compound	symmetry	case	method	remark	result	lab value
CaIrO3	R-3, No. 148	-	PBEsol+SOC	-	net magnetic moment 0.09 μB/atom	CaIrO3 (Cmcm): saturation moment per atom 0.008 μB (polycrystal, 5 K, SQUID magnetometry)
Ga3AlN3As	Cm, No. 8	substitutional zinc impurity at the aluminum site (site 1 of 2), 1 in every 4 substituted	DFT-r2SCAN	-	density of states within about 0.4 eV of the Fermi level 0.047 states/eV per atom	-
NbIr	-	(001)-oriented slab, thickness of about 10 Å, with substitution of the outermost Nb by Hf	rMS-RPBEl	-	theoretical band gap 0.00 eV	-
HfPdSi	Pnma, No. 62	neutral native palladium interstitial, 24-atom cell, chemical potentials of the pure elements	DFT-PBEsol	-	formation energy 4.44 eV	-
FePt3	I4/mmm, No. 139	(100) surface, thickness t = 7.7 Å	DFT-PBEsol	-	density of states within about 0.2 eV of the Fermi level 1.161 states/eV per atom; spin polarisation near the Fermi level -31.13 %; largest spin moment on one atom 3.196 μB	-
L12 Fe3Pt	Pm-3m, No. 221	substitutional niobium impurity at the platinum site, 1 in every 8 substituted	DFT-HSE06	doubtful: it includes the strain energy of another functional's geometry	substitution energy 2.65 eV	-
Ca3Mg4	I4/mmm, No. 139	-	SevenNet-l3i5 (machine-learned potential)	without LO-TO splitting	highest zone-center phonon frequency 198 cm-1	-
scheelite-type LiLuF4	-	(101) surface, thickness t = 9.2 Å	OFR2	doubtful: it includes the strain energy of another functional's geometry	surface energy 1.14 J/m2	-
fluorite-type PtAl2	Fm-3m	Ge substituting for Pt, 1 in 16	r2SCAN+SOC	-	density of states within about 0.4 eV of the Fermi level 0.354 states/eV per atom	-
Ti2FeRh5B2	P4/mbm, No. 127	neutral antisite boron on the iron sublattice, supercell size: 40 atoms	DFT-PBEsol	-	density of states within about 0.4 eV of the Fermi level 0.652 states/eV per atom; spin polarisation near the Fermi level -23.08 %; net spin moment of the cell 10.44 μB; largest spin moment on one atom 3.118 μB	-
YRhZn4	F-43m	neutral Rh vacancy, 24-atom cell	DFT-r2SCAN	-	theoretical gap between filled and empty levels 0.000 eV	-
YPd3Ga4	P4/mmm	Zn substituting for Ga, 1 in 16	DFT-r2SCAN	-	substitution energy 0.28 eV	-
Mn2GeS4	I41/amd, No. 141	substitutional bromine impurity at the sulfur site, 1 in every 16 substituted	optPBE-vdW	-	density of states within about 0.4 eV of the Fermi level 0.631 states/eV per atom; spin polarisation near the Fermi level -14.17 %; net spin moment of the cell 27.87 μB; largest spin moment on one atom 3.531 μB	-
Y5InGa2	Fmmm, No. 69	-	HSEsol	-	density of states within about 0.4 eV of the Fermi level 0.636 states/eV per atom	-
GeSiC3	R-3m, No. 166	substitutional aluminum impurity at the silicon site, 1 in every 8 substituted	DFT-PBEsol	-	density of states within about 0.4 eV of the Fermi level 0.052 states/eV per atom	-
Ga4AlN3P2	C2, No. 5	(100) surface, thickness t = 3.8 Å	optB88-vdW	-	electron affinity 4.74 eV	-
Ba4Ga	I4/m, No. 87	(101) surface, thickness t = 11.6 Å	DFT-PBEsol	-	work function 2.34 eV	-
Hf2MoPd	P4/mmm, No. 123	(110) surface, thickness t = 4.7 Å	vdW-DF-cx	doubtful: it includes the strain energy of another functional's geometry	surface energy 2.39 J/m2	-
Co7Pt3	C2/m, No. 12	-	DFT-PBEsol	without LO-TO splitting	highest zone-center phonon frequency 254 cm-1	-
IrNiSe4	C2/m, No. 12	-	rev-vdW-DF2	-	theoretical band gap 0.00 eV	-
AgGaBr2I2	P1, No. 1	neutral interstitial helium, 30-atom cell, chemical potentials of the pure elements	LAK	doubtful: it includes the strain energy of another functional's geometry	formation energy 0.17 eV	-
Mn2Zr2CGe2	I4/mmm, No. 139	neutral manganese vacancy defect, 35-atom cell, chemical potentials of the pure elements	DFT-r2SCAN	-	formation energy 1.72 eV	-
SrSb2	P21/m	Zr substituting for Sr, 1 in 8	DFT-PBEsol	-	lattice constant a 4.739 Å; lattice constant b 4.292 Å; lattice constant c 8.948 Å; mean distance from the doped site to its 10 nearest neighbours 3.229 Å; change in volume per atom -3.691 %	-
AgHg2AlSe4	I-42m	(100) surface, 15.0 Å film	rMS-RPBEl	doubtful: it includes the strain energy of another functional's geometry	surface energy 0.10 J/m2	-